Within AM05, Ti$_2$CN (R$\bar{3}$m) is found to have a DOS within ~0.2 eV of E$_F$ of 0.316 states/eV per atom and an average Fermi velocity of 6.201 10⁵ m/s.
Within GGA-PBE, Sr$_2$ZrRuO$_6$ (P4/mmm) is found to have a DOS within ~0.2 eV of E$_F$ of 0.465 states/eV per atom and a largest on-site spin moment of 0.001 Bohr magnetons.
Within GGA-PBE, TiCoCuAl (P4mm) is found to have a DOS within ~0.2 eV of E$_F$ of 0.714 states/eV per atom and an average Fermi velocity of 2.940 10⁵ m/s.
Within DFT-LDA, CdCuO$_2$ (P3m1) (uniaxial strain ∥ [0001]: +1.6%) is found to have a DOS within ~0.2 eV of E$_F$ of 0.726 states/eV per atom and a largest on-site spin moment of 0.001 Bohr magnetons.
Within r²SCAN, Li$_7$Mg (P$\bar{6}$m2) ((0001)-plane biaxial strain: +2.4%, cell clamped out of plane) is found to have a DOS within ~0.2 eV of E$_F$ of 0.466 states/eV per atom.
TiMo$_3$N$_2$ (Imm2) (+2% (001) biaxial strain) was studied in GGA-PBE, where its DOS within ~0.2 eV of E$_F$ equals 0.436 states/eV per atom, its E$_{strained}$ − E$_{unstrained}$ equals 15.61 meV per atom and its mean in-plane stress σ$_∥$ (positive = tensile) equals 10.05 GPa.
Mo$_2$PtNi (Pmmm) was studied in GGA-PBEsol, where its DOS within ~0.2 eV of E$_F$ equals 0.828 states/eV per atom and its average Fermi velocity equals 3.506 10⁵ m/s.
Within rVV10, PbSi$_2$CGe$_2$ (P3m1) (-1.6% (0001) biaxial strain) is found to have a DOS within ~0.2 eV of E$_F$ of 0.290 states/eV per atom and a mean in-plane stress σ$_∥$ (positive = tensile) of -2.130 GPa.
Within r²SCAN, Fe$_2$IrAl (P4/mmm) is found to have a DOS within ~0.2 eV of E$_F$ of 0.697 states/eV per atom, an average Fermi velocity of 3.064 10⁵ m/s, a spin polarisation in the vicinity of the Fermi level of 8.54 % and a largest on-site spin moment of 2.460 Bohr magnetons.
Within r²SCAN, WTiSi$_2$ (Pmc2$_1$) (uniaxial strain ∥ [010]: -1.5%) is found to have a DOS within ~0.2 eV of E$_F$ of 0.662 states/eV per atom, an E$_{strained}$ − E$_{unstrained}$ of 3.977 meV per atom and a uniaxial stress (tension positive) of -5.818 GPa.
Within WC, rock salt CrN (Fm$\bar{3}$m) (remark: not the ground state) is found to have a DOS within ~0.2 eV of E$_F$ of 1.194 states/eV per atom, an average Fermi velocity of 2.421 10⁵ m/s, a spin polarisation in the vicinity of the Fermi level of 58.32 % and a largest on-site spin moment of 1.811 Bohr magnetons. In the lab, CrN (Fm-3m) shows an ordered moment of 2.4 μB (for Cr, in the orthorhombic phase below the Néel point, by neutron diffraction).
Within r²SCAN, bcc La (under 4 GPa) is found to have a DOS within ~0.2 eV of E$_F$ of 2.596 states/eV per atom and an average Fermi velocity of 3.288 10⁵ m/s.
Within DFT-LDA, YOs$_2$Si$_2$ (I4/mmm) is found to have a DOS within ~0.2 eV of E$_F$ of 0.585 states/eV per atom.
Ca$_3$ZrCAs$_2$ (P$\bar{6}$m2) was studied in GGA-PBEsol (remark: doubtful), where its DOS within ~0.2 eV of E$_F$ equals 0.397 states/eV per atom.
Within GGA-PBEsol, Pt$_4$SiGe$_3$ (Pm) (-0.5% (010) biaxial strain) is found to have a DOS within ~0.2 eV of E$_F$ of 0.244 states/eV per atom, an E$_{strained}$ − E$_{unstrained}$ of 0.520 meV per atom and a mean in-plane stress σ$_∥$ (positive = tensile) of -1.022 GPa.
Within GGA-PBEsol, IrSi (Pm-3m) (at 1.5 GPa) is found to have a DOS within ~0.2 eV of E$_F$ of 1.139 states/eV per atom and an average Fermi velocity of 3.438 10⁵ m/s.